| Compound | Symmetry | observed | Method | Formation energy [eV/atom] |
|---|---|---|---|---|
| Fr₂Na₃I₂Br₃ | C2/m | - | r²SCAN+SOC | -1.8 |
| TiVNi₆ | Cmmm | - | DFT (r2SCAN) | -0.3 |
| D0c Pt₃Al | - | Pt3Al (P4/mbm): formation enthalpy -280 kJ/mol (quoted from the de Boer 1988 and Pretorius 1991 compilations) | WC | -0.7 |
| SrSnSSe | P4/mmm | - | hybrid DFT (HSE06) | -1.3 |